Formula, Space group, System, Theory, Remark, Result, measured
Al3 Hf2 Ir3 Mg3 Zr1, Imm2, -, PBEsol, -, static k value 36, -
Ba2 La2 O2 S3, C2/m, at the lattice parameters of Sr₂La₂O₂S₃, r2SCAN, without LO-TO splitting, top zone-centre optical mode 518 cm⁻¹, -
In1 Nb1 Ni2, Fm3̄m, -, r2SCAN, without LO-TO splitting, top zone-centre optical mode 195 cm⁻¹, -
Li4AgNI2, Immm, -, rev-vdW-DF2, -, electron band mass 0.26 m0, -
Ta2 W3 Zr1, P4/mmm, -, PBEsol, -, "C33 313.0 GPa; C44 59.75 GPa; Drude ħω_p (rms average over x, y and z) 7.027 eV; ω_p (basal plane) 7.718 eV; Drude ħω_p (c-axis component) 5.383 eV; orientationally averaged ρλ figure of merit 6.161 10⁻¹⁶ Ω m²", -
Nb1 S4 Sc1, P2/c, -, LDA, -, ΔH_f -1.3 eV per atom, -
Cu1 In1 Se2, P4̄m2, "ε_biax = +3% in the (001) plane, all other strains zero", PET-OMAD-S+D3(BJ) (machine-learned potential), -, strain energy 17.32 meV per atom; half-trace of the in-plane stress tensor (compression negative) 3.702 GPa, -
Bi1 Cs1 F6 Rb2, R3, -, PET-MAD-S 1.6 (machine-learned potential), -, "C44 7.38 GPa; Poisson's ratio from the Hill-averaged bulk and shear moduli 0.358; longitudinal sound speed in the polycrystalline material 2.631 km s⁻¹; speed of sound (shear waves, polycrystal) 1.238 km s⁻¹; Debye characteristic temperature from elastic data 145.1 K", -
Hf2 Mo2 V1, R3̄m, -, PBEsol, -, mean density of states in a window of roughly ±0.2 eV centred on E_F 1.103 states/eV per atom, -
Hf1 S4 Se2 V2, P3̄m1, -, vdW-DF2, -, atomic volume 23 A^3/atom, -
Zr2Ge, P4/nmm, -, r2SCAN, -, atomic volume 20 A^3/atom, -
Cd1 K1 Li1 O2, P3m1, -, PBEsol, -, atomic volume 14 A^3/atom, -
C1 Mo1 W1, P3̄m1, -, WC, -, mean density of states in a window of roughly ±0.2 eV centred on E_F 0.485 states/eV per atom, -
cinnabar-type HgSe, P3221, +1.5% biaxial strain in the (11-20) plane, r²SCAN+D3(BJ), -, atomic volume 27 A^3/atom, unstrained HgSe (F-43m): volume 28.07 Å³/atom (diffraction)
Hf1 Mo1 Ni1 Ti1, P4mm, -, HSE06, without LO-TO splitting, top zone-centre optical mode 288 cm⁻¹, -
C2 Hf3 S2 Zr1, P3m1, -, vdW-DF3-opt1, -, calculated bandgap 0.0 eV, -
Ba1 Mn1 O6 W1, P312, uniaxial [112̄0] strain of +2%, PBEsol+U+SOC, -, largest single-site spin moment (m_max) 3.049 Bohr magnetons; largest absolute orbital contribution to an atom's magnetic moment 0.026 Bohr magnetons, -
Ga1 In4 P3 Sb2, R3m, +0.8% isotropic strain within the (112̄0) plane, r2SCAN, -, frequency of the lowest Γ-point optical mode (negative values denote imaginary frequencies) 29.31 cm⁻¹, -
Co1 Mo2 Pt1, Pmm2, -, EAM (force field), -, frequency of the lowest Γ-point optical mode (negative values denote imaginary frequencies) 57.49 cm⁻¹, -
Au1 C2 In1 Ti4, P6̄m2, -, SevenNet-0 (machine-learned potential), without LO-TO splitting, top zone-centre optical mode 499 cm⁻¹, -
Cu1 Pb1 Rh2, Fm3̄m, -, r²SCAN+SOC, -, atomic volume 15 A^3/atom, -
K2 S1 Se1, P6₃mc, -, r²SCAN+D3(BJ)-ATM, -, calculated E_g (direct) 1.570 eV, -
B1 Ga1 S4 Sr1, P4/nbm, -, r2SCAN, without LO-TO splitting, top zone-centre optical mode 633 cm⁻¹, -
F6 In1 Na1 Rb2, I4/m, -, HSE06, -, ΔH_f -2.9 eV per atom, -
Ag2 In1 Ti1, Fm3̄m, -, PBEsol, -, intrinsic resistivity at 300 K 27 μΩ cm, -
RbBaBi, P63/mmc, -, GAM, -, ΔH_f -0.4 eV per atom, -
Fe2 Mn1 Pt1, R3̄m, -, r2SCAN, not the ground state, mean density of states in a window of roughly ±0.2 eV centred on E_F 0.658 states/eV per atom; average v_F 4.024 10⁵ m/s; spin polarization P close to the Fermi level -49.44 %; largest single-site spin moment (m_max) 3.563 Bohr magnetons, -
Pb2 S3 Se1 Sn2, R3̄m, -, optPBE-vdW, -, atomic volume 27 A^3/atom, -
Cd4 Pb1 Se5, Imm2, -, LMBJ, -, directionally averaged hole effective mass (harmonic mean) 2.184 m0, -
Ag4 Ba1 Ge2 Si2 Sr1, Amm2, -, r2SCAN, -, mean density of states in a window of roughly ±0.4 eV centred on E_F 0.332 states/eV per atom; maximum phonon frequency at Γ (simulation cell) 313.7 cm⁻¹; ΔH_mix relative to SrAg₂GeSi (I4mm) and BaAg₂GeSi (I4mm) 5.257 meV per atom, -
Cd4 S1 Se2 Te1, Pm, -, PBEsol, -, "speed of sound (shear waves, polycrystal) 1.633 km s⁻¹; Debye characteristic temperature from elastic data 179.1 K", -
HfCo2Ga, Fm-3m, -3% uniaxial strain along [111], PBEsol, without LO-TO splitting, top zone-centre optical mode 248 cm⁻¹, -